Computed values

AgInSeTe (Pmm2) was studied in r²SCAN, where its bulk modulus B equals 46 GPa.

A 2D slab of BiSbTe3 (P2_1/m) (1 layer) was studied in optB86b-vdW, where its electron affinity χ equals 4.39 eV.

Pt at the Co position (site 2 of 2) in Co3NiSi8 (Pmmm) (1 in 6) was studied in GGA-PBE (remark: doubtful: it includes the strain energy of another functional's geometry), where its energy of substitution equals 0.03 eV.

Within rev-vdW-DF2, a 2D slab of indium monobromide (InBr) (Cmcm) (3 layers) is found to have a conduction-band effective mass of 0.23 mₑ.

the B2 nickel monoaluminide (110) surface (Pm-3m) (6.1 Å film) was studied in GGA-PBEsol, where its DOS within ~0.2 eV of E_F equals 0.480 states/eV per atom.

Within vdW-DF-C09, a 2D slab of Bi2GeSeTe3 (R3m) (1 layer) (remark: doubtful) is found to have an electron affinity χ of 4.38 eV.

Within optB88-vdW, NaTlIn2C2 (P-6m2) is found to have a DOS within ~0.4 eV of E_F of 0.250 states/eV per atom.

Al2CoCu (P4/mmm) was studied in GGA-PBE, where its computed band-gap energy equals 0.00 eV.

Br substituting for Se in MgZnSe2 (R-3m) (1 in 26) was studied in r²SCAN+rVV10 (remark: doubtful: it includes the strain energy of another functional's geometry), where its energy of substitution equals -0.45 eV.

Within PET-MAD-S 1.6 (machine-learned potential), neutral antisite Ta on the Mo sublattice in a sheet of MoS4Ta (36-atom cell, from the pure elements) is found to have a defect formation enthalpy ΔH_f of -0.60 eV.

Within LDA, a neutral B vacancy in beta-MoB (Cmcm) (28-atom cell) is found to have a DOS within ~0.4 eV of E_F of 0.425 states/eV per atom.

the CdMgS5Zn3 (11-20) surface (R3m) (3.8 Å film) was studied in LDA, where its mean nearest-neighbour (NN) spacing equals 2.250 angstrom, its geometric slab thickness excluding atomic radii equals 2.669 angstrom and its closest atom–atom distance equals 2.202 angstrom.

Within GGA-PBEsol, the (110) surface of europium hexaboride (EuB6) (Pm-3m) (5.8 Å film) is found to have a largest atomic spin magnetic moment of 6.640 μ_B.

A neutral H interstitial in cadmium gallium oxide spinel (28-atom cell) was studied in optB88-vdW, where its computed max. energy gap near E_F equals 1.653 eV and its computed HOMO-LUMO gap equals 0.000 eV. Experiment gives undoped CdGa2O4 (Fd-3m) a band gap of 3.5 eV (powder, diffuse reflectance).

Within MACE-MPA-0 (machine-learned potential), the BiNa2O4Sb (100) surface (C2) (8.8 Å film) is found to have a surface energy per unit area of 0.46 J/m2.

CrMo2 (I4/mmm) was studied in GGA-PBEsol, where its cell volume per atom equals 14.1 Å^3/atom.

Within HSE06@PBE, a 2D slab of Bi2Sb2Se3Te3 (Cm) (3 layers) (remark: doubtful) is found to have an electron affinity χ of 4.93 eV.

Within PET-OMat-S (machine-learned potential), Ta at the Nb position in Co6NbTi (P4/mmm) (1 in 4) is found to have an energy of substitution of -0.36 eV.

Within mBJ, BeO6Zn5 (P31m) is found to have a computed band-gap energy of 2.98 eV.

Within GGA-PBE, a neutral S monovacancy (site 2 of 2) in ordered MgS0.5Se0.5 (R3m) (32-atom cell, from the pure elements) is found to have a defect formation enthalpy ΔH_f of 4.37 eV.

Within LDA, Co at the Cr position in Cr2CuSe4 (I4_1/amd) (1 in 8) is found to have a DOS within ~0.4 eV of E_F of 0.395 states/eV per atom, a spin polarization near E_F of 52.49 %, a cell spin magnetic moment of 17.42 μ_B and a largest atomic spin magnetic moment of 2.494 μ_B.

the Au3Bi (100) surface (Pmmn) (7.0 Å film) was studied in GGA-PBEsol, where its DOS within ~0.2 eV of E_F equals 0.444 states/eV per atom.

A neutral Si-on-Ti antisite in TiSiC2 (R3m) (under -1% of biaxial strain in the (0001) plane (on the ordered crystal's own axes), 64-atom cell) was studied in mBJ, where its computed max. energy gap near E_F equals 1.845 eV and its computed HOMO-LUMO gap equals 1.845 eV.

Within WC, the AuPt (11-20) surface (P-6m2) (9.7 Å film) (remark: doubtful: it includes the strain energy of another functional's geometry) is found to have a surface energy per unit area of 1.74 J/m2.